| crystal | symmetry | system | method | remark | result | experimental value |
|---|---|---|---|---|---|---|
| Mg2CdZnO4 | R-3m | - | MACE-MPA-0 (machine-learned potential) | - | enthalpy of formation -2.03 eV atom⁻¹ | - |
| AgCuO | P4_322 | - | r²SCAN | - | V/N 15.4 Å3/atom | - |
| TlSe-type KInS2 | - | on the lattice of TlInS2 | GGA-PBEsol | - | static εr 9.3 | - |
| Bi | P4/nmm | at 1.5 GPa | PET-OMat-S (machine-learned potential) | without LO-TO splitting | highest phonon wavenumber at q = 0 (without LO–TO splitting) 57 cm⁻¹ | Bi (phase not stated) at ambient pressure: highest zone-centre phonon 97 cm⁻¹ (single crystal, A1g mode, Raman spectroscopy) |
| Ag2S | Fm-3m | - | MACE-MPA-0 (machine-learned potential) | - | V/N 20.3 Å3/atom | Ag2S (P21/c): volume 18.90 Å³/atom (diffraction) |
| YAl4N5 | I4/m | - | PET-OMAD-S+D3(BJ) (machine-learned potential) | - | lowest zone-center optical phonon frequency (negative if imaginary) -144.0 cm⁻¹ | - |
| Ta3Mo2CrN6 | P3m1 | +1% biaxial strain in the (0001) plane | MACE-MPA-0 (machine-learned potential) | - | ΔE vs. the undeformed cell 3.915 meV/atom; mean in-plane stress σ∥ (positive = tensile) 5.980 GPa | - |
| LaSH | P4/nmm | - | SevenNet-0 (machine-learned potential) | - | C44 35.61 GPa; ν (Hill average) 0.312; longitudinal sound speed in the polycrystalline material 4.979 km s⁻¹; S-wave velocity of the polycrystalline material 2.604 km s⁻¹; Debye temperature from elastic constants 328.8 K | - |
| Cs4V2O5 | C2/c | - | PBE+U | - | enthalpy of formation -1.96 eV atom⁻¹ | - |
| pyrite-type SnO2 | Pa-3 | +1% biaxial strain in the (111) plane | PBE0@PBE | - | theoretical smallest direct gap 2.402 eV | unstrained SnO2 (rutile, P42/mnm): band gap 3.7 eV |
| SnWO5 | I4mm | - | r²SCAN | doubtful | harmonic average of the effective mass of holes over crystal directions 1.535 m_e | - |
| K5CuSb2 | R-3m | - | r2SCAN+D3(BJ)-ATM | doubtful | harmonic average of the effective mass of holes over crystal directions 1.152 m_e | - |
| NaTaSO2 | P4/mmm | - | DFT-LDA | - | bulk modulus 161 GPa | - |
| shandite-type Ni3Sn2S2 | - | at 15 GPa | GGA-PBEsol | - | V/N 14.0 Å3/atom | Ni3Sn2S2 (R-3m) at ambient pressure: volume 16.25 Å³/atom (diffraction) |
| HfTiO4 | P-4m2 | - | DFT-LDA | - | theoretical electronic band gap 2.39 eV | HfTiO4 (orthorhombic, Pbcn): optical gap 3.42 eV (film, annealed, indirect allowed transition, XPS Hf:Ti 0.38:0.62, optical absorption) |
| In6PNAs4 | Pmm2 | -1.2% biaxial strain in the (001) plane | GGA-PBE | - | V/N 26.4 Å3/atom | - |
| HfTiSi2 | Cmmm | - | LAK | - | V/N 16.4 Å3/atom | - |
| L12 AuCu3 | - | on the lattice of PdCu3 | GGA-PBEsol | doubtful | Fermi-surface average of vF 8.328 10⁵ m/s | - |
| Hf2GeSiO8 | C2/m | - | GGA-PBEsol | - | theoretical electronic band gap 1.38 eV | - |
| cubic CsPbF3 | Pm-3m | -0.75% biaxial strain in the (001) plane | PBE+D3 | - | V/N 22.9 Å3/atom | unstrained CsPbF3 (Pm-3m): volume 22.12 Å³/atom (diffraction) |
| Sb2FeAlO6 | C2/m | - | HSE | doubtful | maximum local spin moment 1.877 μB | - |
| In3GaP4 | P-43m | -1% uniaxial strain along [110] | GGA-PBE | - | crystallographic density Dx 4.498 g/cm^3; avg. NN distance rNN 2.471 angstrom; shortest P nearest-neighbour distance 2.413 angstrom; maximum first-shell bond length around phosphorus 2.568 angstrom; mean ε_trans 0.256 % | - |
| Bi2Se2Te | - | 2D sheet, -1% biaxial strain in its plane | MACE-MPA-0+D3(BJ) (machine-learned potential) | without LO-TO splitting | highest phonon wavenumber at q = 0 (without LO–TO splitting) 201 cm⁻¹ | - |
| Sn3WS4Se4 | - | 2D sheet | PET-OMAD-S (machine-learned potential) | - | enthalpy of formation -0.20 eV atom⁻¹ | - |